{"formula": "(11-20) corundum-type dititanium trioxide surface", "sg": "R-3c", "xc": "DFT-r2SCAN", "surface energy per unit area [J/m^2]": 1.4}
{"formula": "HfCrGe2", "sg": "Pbam", "xc": "DFT-r2SCAN", "maximum atomic magnetic moment μ_max [μB]": 2.60, "volume magnetization μ0M [T]": 0.00, "magnitude of the spin polarization at the Fermi level [%]": 0.00}
{"formula": "MnV2O4", "sg": "I41/amd", "case": "Va_{O}^0", "xc": "DFT-r2SCAN", "change in total supercell magnetisation on introducing a vacancy [μB]": 0.00}
{"formula": "MgZr2O5", "sg": "Cmcm", "xc": "DFT-HSE06", "calculated min. direct gap [eV]": 6.16}
{"formula": "h-barium metatitanate", "xc": "DFT-HSE06", "calculated energy gap [eV]": 3.3, "expt.": "BaTiO3 (perovskite): band gap 3.2 eV (approximate, undoped)"}
{"formula": "(100) Hg2BeTe3 surface", "sg": "Cmc21", "xc": "the study of adsorption in HSE06+D4 (starting from r²SCAN's structures)", "S adsorption energy (HSE06+D4) [eV]": 0.81}
{"formula": "α-aluminum(III) oxide", "case": "Al_{i}", "xc": "DFT-r2SCAN", "remark": "may include the filling of a band", "binding energy of a single interstitial Al atom [eV]": -11.67, "single-Al insertion potential [V]": -3.89}
{"formula": "Pd3Ag", "sg": "I4/mmm", "case": "(114) surface", "xc": "DFT-r2SCAN", "remark": "on (114), next to Pd", "dissociation barrier of adsorbed H2S (r2SCAN) [eV]": 0.09, "r2SCAN TS energy for H2S dissociation relative to the gas-phase molecule and clean surface [eV]": -0.767}
{"formula": "(10-14) UTiC2 surface", "sg": "R-3m", "xc": "DFT-r2SCAN", "workfunction [eV]": 2.6}
{"formula": "Ta5VC6", "sg": "C2/m", "xc": "r²SCAN+rVV10", "net spin moment [Bohr magnetons per atom]": 0.0}
{"formula": "Sc3AlO6", "sg": "R-3", "xc": "r²SCAN for the defects, against the other code's G0W0 band edges", "p-type Fermi-level pinning energy relative to the G₀W₀ valence band maximum [eV]": 1.47, "n-type doping limit below the G0W0 CBM [eV]": 0.76}
{"formula": "thortveitite-type Sc2Ge2O7", "sg": "C2/m", "xc": "DFT-r2SCAN", "hole effective mass in the lightest direction [m_e]": 4.14, "highest hole effective mass in any crystal direction [m_e]": 9.97, "hole DOS mass [m_e]": 11.85, "vertical energy spacing from the valence band edge to the next band below [eV]": 0.28, "minimum VB1–VB2 splitting over states near the VBM [eV]": 0.05, "energy separation between the VBM and the opposite-spin valence band edge [eV]": 0.00}
{"formula": "CaLa2TiO6", "sg": "P21/c", "xc": "r²SCAN+rVV10", "net spin moment [Bohr magnetons per atom]": 0.0}
{"formula": "Pd2BiTe", "sg": "P-6m2", "xc": "r²SCAN+rVV10", "bulk modulus (K) [GPa]": 109, "modulus of elasticity in shear [GPa]": 27, "Young modulus [GPa]": 76}
{"formula": "(11-23) Ta4Cu3 surface", "sg": "P6/mmm", "xc": "DFT-r2SCAN", "workfunction [eV]": 4.1}
{"formula": "spinel cadmium aluminum oxide", "xc": "r²SCAN+rVV10", "remark": "with most of the surface rearranged", "elongation of the crystal's equilibrium form": 1, "flatness of the equilibrium crystal habit": 1, "surface energy weighted by Wulff facet area fractions [J/m^2]": 1.595, "E_f of a 5 nm nanoparticle [eV per atom]": -2.614, "particle sphericity from the Wulff construction": 0.95}
{"formula": "chalcopyrite lithium aluminum ditelluride", "xc": "DFT-r2SCAN", "calculated energy gap [eV]": 2.8}
{"formula": "(101) AgCuZnGeSe4 surface", "sg": "I-4", "xc": "r²SCAN+rVV10", "surface energy per unit area [J/m^2]": 0.5}
{"formula": "WNiB2", "sg": "Pnma", "xc": "DFT-r2SCAN", "bulk elastic modulus [GPa]": 326}
{"formula": "VCr2B4", "sg": "Immm", "xc": "DFT-r2SCAN", "maximum atomic magnetic moment μ_max [μB]": 1.23, "volume magnetization μ0M [T]": 0.00, "magnitude of the spin polarization at the Fermi level [%]": 0.00, "energy of the lowest non-ferromagnetic order relative to the ferromagnetic state [meV per magnetic atom]": -41}
{"formula": "tetragonal LaVO4", "sg": "I41/amd", "xc": "DFT-r2SCAN", "calculated density [g/cm^3]": 4.62, "decomposition energy (negative if stable) [meV atom⁻¹]": -172, "atomization energy per atom [eV per atom]": 6.61}
{"formula": "CdMn23F48", "sg": "P1", "xc": "r²SCAN+U", "calculated density [g/cm^3]": 4.06}
{"formula": "ErVO4", "sg": "I41/a", "xc": "r²SCAN+rVV10", "volume per atom [Å^3/atom]": 11, "expt.": "ErVO4 (I41/amd): volume 13.17 Å³/atom (diffraction)"}
{"formula": "TlGeF3", "sg": "P1", "xc": "r²SCAN+rVV10", "net spin moment [Bohr magnetons per atom]": 0.0}